[r2SCAN+D3(BJ)] TiSnPtS6 [P3m1, #156], keeping the TiSnPtSe6 lattice: mean distance to the nearest neighbour = 2.504 Å, mean distance from the S site to its 3 nearest neighbours = 2.504 Å
[r2SCAN] NbMo [C2/m, #12]: mean distance from the Nb site to its 14 nearest neighbours = 2.976 Å
[LDA] Rb3YBr6 [R-3]: formation energy = -2.10 eV/atom
[GLLB-SC] zinc-blende CdSe [F-43m], -1.5% uniaxial strain along [110]: calculated smallest direct gap = 1.315 eV; vs lab value: unstrained CdSe (sphalerite, F-43m): band gap 1.7 eV (300 K, direct)
[PBEsol] PdFeOTe [P4/nmm, #129], -1.5% strain applied along the [110] axis: volume = 15.4 Å³/atom
[optB88-vdW] ruthenium monosilicide [Cmcm, #63]: density of states within about 0.2 eV of the Fermi level = 0.817 states/eV per atom, mean Fermi velocity = 4.072 10⁵ m/s
[r2SCAN] ScNbRu4 [F-43m, #216] (remark: without LO-TO splitting): highest zone-center phonon frequency = 297 cm-1
[PET-OMat-S (machine-learned potential)] CoAg5 [Cmmm, #65] (remark: not the ground state): lowest optical phonon at the zone centre (negative if imaginary) = 90.43 cm⁻¹
[PBEsol] ScBiSe3 [P21/m] (remark: doubtful): static dielectric constant = 31.7
[PBEsol] Rb2AgAuSe2 [P-6m2] (remark: without LO-TO splitting): highest zone-center phonon frequency = 160 cm-1
[LDA] Ag2RuBr6 [Fm-3m, #225], keeping the K2RuBr6 lattice: net magnetic moment = 0.21 μB/atom
[LDA] TiW3CN3 [Pmm2, #25]: density of states within about 0.2 eV of the Fermi level = 0.267 states/eV per atom
[PET-OMAD-S (machine-learned potential)] AgSn2 [Fm-3m] (remark: without LO-TO splitting): highest zone-center phonon frequency = 112 cm-1
[GLLB-SC] NaNbSe2 [P63/mmc, #194]: calculated smallest direct gap = 1.649 eV
[HSE06] TaW2S4 [C2/m]: calculated band gap = 0.00 eV
[HSE06] CdInAsS [R3m, #160], +0.75% strain applied along the [0001] axis: calculated smallest direct gap = 0.839 eV, energy relative to the unstrained cell = 0.345 meV/atom, uniaxial stress, positive in tension = 0.647 GPa
[PBEsol] Y2MoO6 [I-42m, #121] (remark: without LO-TO splitting): highest zone-center phonon frequency = 950 cm-1
[r2SCAN] Sn3SeTe2 [P-3m1, #164]: formation energy = -0.30 eV/atom
[HSEsol] Co4Ni [Immm, #71]: net magnetic moment = 1.73 μB/atom
[r2SCAN] BeZnGe2As4 [I-4]: hole mass (harmonic mean over directions) = 0.164 m_e, highest zone-centre vibration of the computed cell = 507.6 cm⁻¹, energy of mixing from ZnGeAs2 and BeGeAs2 in the I-42d structure = 9.273 meV/atom
[HSE06] ZrInSn2 [P4/mmm, #123]: lowest optical phonon at the zone centre (negative if imaginary) = 51.67 cm⁻¹
[rigid-ion Morse (force field)] BaNi2Sn2O7 [I4/mmm] (remark: not the ground state; without LO-TO splitting): highest zone-center phonon frequency = 720 cm-1
[LDA] ω-Zr [P6/mmm]: volume = 21.6 Å³/atom; vs lab value: Zr (Im-3m): volume 23.72 Å³/atom (diffraction)
[r2SCAN] CsMgAgSe2 [Cmme, #67]: hole mass (harmonic mean over directions) = 0.792 m_e, highest zone-centre vibration of the computed cell = 342.3 cm⁻¹